DFT results

| Crystal | Space group | Case | Theory | Remark | Result | lab value |
|---|---|---|---|---|---|---|
| wurtzite GaAs | P63mc | - | MACE-MPA-0 (machine-learned potential) | - | average volume per atom 24 Å³ per atom | GaAs (F-43m): volume 22.59 Å³/atom (diffraction) |
| CaGaSnH | P3m1, trigonal | - | DFT (r2SCAN) | - | electron band mass 0.31 m_0 | - |
| FeGa2Te4 | P-42m, tetragonal | - | DFT (LDA) | - | average DOS within approximately ±0.4 eV of the Fermi level 0.473 states/eV per atom; largest on-site spin moment 2.936 μ_B | - |
| Pb6SSe3Te2 | P3m1, trigonal | - | MACE-MPA-0 (machine-learned potential) | - | arithmetic mean of the Voigt and Reuss shear moduli 21.37 GPa; E_VRH 54.81 GPa; isotropic Poisson ratio (VRH) 0.283; longitudinal wave velocity of the polycrystalline aggregate 3.008 km s⁻¹; S-wave velocity of the polycrystalline material 1.656 km s⁻¹; Debye temperature from elastic constants 174.2 K | - |
| Cd6SeTe5 | P2/m | - | DFT-PBEsol | doubtful | average DOS within approximately ±0.4 eV of the Fermi level 0.317 states/eV per atom | - |
| RbMgF3 | Pm-3m, cubic | keeping the KMgF3 lattice | DFT (r2SCAN) | - | arithmetic mean of the Voigt and Reuss shear moduli 61.26 GPa; E_VRH 153.5 GPa; single-crystal elastic constant C11 181.4 GPa; single-crystal elastic constant C12 64.30 GPa; single-crystal elastic constant C44 63.16 GPa | - |
| Sr2HfSnO6 | I4/m, tetragonal | -1.5% equibiaxial strain in (001), other strain components zero | DFT-PBEsol | - | strain energy 7.422 meV per atom; half-trace of the in-plane stress tensor (compression negative) -5.773 GPa | - |
| Fe2SSe | P-6m2 | at 6 GPa | DFT (LDA) | - | average volume per atom 12 Å³ per atom | - |
| Ta2S5 | P2/m | at 3 GPa | MACE-MPA-0 (machine-learned potential) | - | average volume per atom 24 Å³ per atom | - |
| Mg2ZnO3 | P-3m1 | - | DFT-PBEsol | without LO-TO splitting | highest phonon wavenumber at q = 0 (without LO–TO splitting) 615 cm^-1 | - |
| stannite-type Cu2MnSnS4 | - | (001) in-plane biaxial strain of +0.75% | DFT-PBEsol | - | magnetic moment per atom 0.6 Bohr magnetons per atom | unstrained Cu2MnSnS4 (I-42m): saturation moment per atom 0.5875 μB (in a saturating field, 1.4 K, vibrating-sample magnetometry) |
| ordered Mg0.5Zn0.5O | P3m1, trigonal | (0001) in-plane biaxial strain of +0.8% | DFT-PBE | - | out-of-plane strain normal to (0001) -0.844 % | - |
| LaYNb2O8 | C2, monoclinic | [100], [010] shear strain component = +6.75% | DFT-PBEsol | - | strain energy 9.594 meV per atom; τ 3.400 GPa | - |
| CdMnSe2 | Pm, monoclinic | - | PBE0 | - | calculated band gap E_g 2.8 eV | - |
| HfSnO4 | Cmmm, orthorhombic | +2% [010] uniaxial strain, lateral dimensions fixed | PBE0@PBE | - | calculated min. direct gap 4.811 eV | - |
| alpha-MnTe | - | FM | DFT-PBEsol | - | average DOS within approximately ±0.4 eV of the Fermi level 0.996 states/eV per atom; spin polarisation of the electronic states near the Fermi level -39.62 %; largest on-site spin moment 3.253 μ_B | MnTe (NiAs type, P63/mmc): ordered moment 5 μB (for Mn) |
| wurtzite GaSb | P6_3mc, hexagonal | +1% equibiaxial strain in (0001), other strain components zero | DFT (r2SCAN) | without LO-TO splitting | highest phonon wavenumber at q = 0 (without LO–TO splitting) 222 cm^-1 | unstrained GaSb (zinc blende, F-43m): highest zone-centre phonon 225.6 cm⁻¹ (Raman scattering) |
| WHfS4 | P-3m1, trigonal | keeping the WMoS4 lattice | r²SCAN+D3(BJ) | - | average DOS within approximately ±0.4 eV of the Fermi level 0.112 states/eV per atom | - |
| BeZnTe2 | P3m1, trigonal | - | DFT-PBEsol | - | average volume per atom 25 Å³ per atom | - |
| Sn2SiGe3 | Imm2 | +1% biaxial strain in the (001) plane | DFT-PBEsol | - | average DOS within approximately ±0.2 eV of the Fermi level 0.064 states/eV per atom; strain energy 1.465 meV per atom; half-trace of the in-plane stress tensor (compression negative) 0.963 GPa | - |
| ordered AlAs0.5Sb0.5 | P3m1, trigonal | - | PET-OMAD-S (machine-learned potential) | - | average volume per atom 26 Å³ per atom | - |
| BaVO2S | Pmm2, orthorhombic | uniaxially strained by +0.75% along [010] | DFT-PBEsol | - | maximum first-shell S–neighbour separation r_max 2.352 Å | - |
| SnGe7Si2 | R3m | +2.25% biaxial strain in the (0001) plane | GFN1-xTB (tight binding) | - | average DOS within approximately ±0.2 eV of the Fermi level 0.058 states/eV per atom; strain energy 9.205 meV per atom; half-trace of the in-plane stress tensor (compression negative) 2.562 GPa | - |
| Cd3SeTe2 | P-3m1, trigonal | - | DFT-PBEsol | - | average DOS within approximately ±0.2 eV of the Fermi level 0.351 states/eV per atom | - |
| Ga4TeSe2S | P3m1 | on the lattice of Al4TeSe2S | PBE+D3(BJ) | - | mean nearest-neighbour (NN) spacing 2.467 Å; Ga-site bond length averaged over the 4 nearest neighbours 2.484 Å | - |
| GaAl4Sb5 | Imm2 | -0.75% biaxial strain in the (100) plane | DFT-PBEsol | - | average volume per atom 29 Å³ per atom | - |
| W2MoO9 | Cmmm, orthorhombic | uniaxially strained by -2.4% along [010] | DFT-PBEsol | - | strain energy 10.12 meV per atom; uniaxial tensile stress (negative in compression) -8.712 GPa | - |
| InGa3Sb4 | P-43m | -0.75% biaxial strain in the (111) plane | B3LYP | doubtful: the run may have ended in a false, metastable or unconverged electronic or spin state | calculated min. direct gap 0.627 eV | unstrained Ga0.75In0.25Sb (alloy, F-43m): band gap 0.5 eV (polycrystal, 300 K, electrical and optical) |
| MgCdZnO3 | P3m1 | -3% biaxial strain in the (0001) plane | DFT-PBE | - | calculated min. direct gap 1.170 eV | - |
| WNb | Pm-3m, cubic | - | DFT (LDA) | - | average DOS within approximately ±0.2 eV of the Fermi level 0.530 states/eV per atom; mean Fermi speed 8.987 10⁵ m/s; direction-averaged Drude plasma frequency 8.601 eV; directionally averaged resistivity–mean free path product 6.444 10⁻¹⁶ Ω m² | - |
| Al2GaP3 | Imm2, orthorhombic | - | GFN1-xTB (tight binding) | - | average volume per atom 22 Å³ per atom | - |
| LaIn3 | Pm-3m, cubic | - | DFT-PBEsol | - | average volume per atom 26 Å³ per atom | - |